{"formula": "Ca3Ru4Ge4", "sg": "I-43m", "xc": "r²SCAN", "atomic volume [Å^3/atom]": 19.6}
{"formula": "CaOsO3", "sg": "Pnma", "xc": "r²SCAN", "atomic volume [Å^3/atom]": 11.5}
{"formula": "TiGe2O6", "sg": "C2/c", "xc": "r²SCAN", "atomic volume [Å^3/atom]": 12.9}
{"formula": "CaZr2Ir2", "sg": "I4/mmm", "xc": "r²SCAN", "atomic volume [Å^3/atom]": 22.4}
{"formula": "La2Ga6AlB", "sg": "P-3m1", "xc": "r²SCAN", "atomic volume [Å^3/atom]": 19.5}
{"formula": "K2SrIn7", "sg": "Cmcm", "xc": "r²SCAN", "atomic volume [Å^3/atom]": 30.1}
{"formula": "La4TaN5", "sg": "I4", "xc": "r²SCAN", "atomic volume [Å^3/atom]": 16.8}
{"formula": "RbNb3O6(TeO3)2", "sg": "Pbcm", "xc": "r²SCAN", "atomic volume [Å^3/atom]": 14.7}
{"formula": "Zr6C2N", "sg": "P42/mnm", "xc": "r²SCAN", "atomic volume [Å^3/atom]": 16.8}
{"formula": "trirutile-type LiV2F6", "xc": "r²SCAN", "atomic volume [Å^3/atom]": 11.2}
{"formula": "MnP-type RhSi", "experimental value": "RhSi (P21/c): volume = 13.04 Å³/atom (diffraction)", "xc": "r²SCAN", "atomic volume [Å^3/atom]": 13.7}
{"formula": "PtTiO4", "sg": "I41md", "xc": "r²SCAN", "atomic volume [Å^3/atom]": 10.7}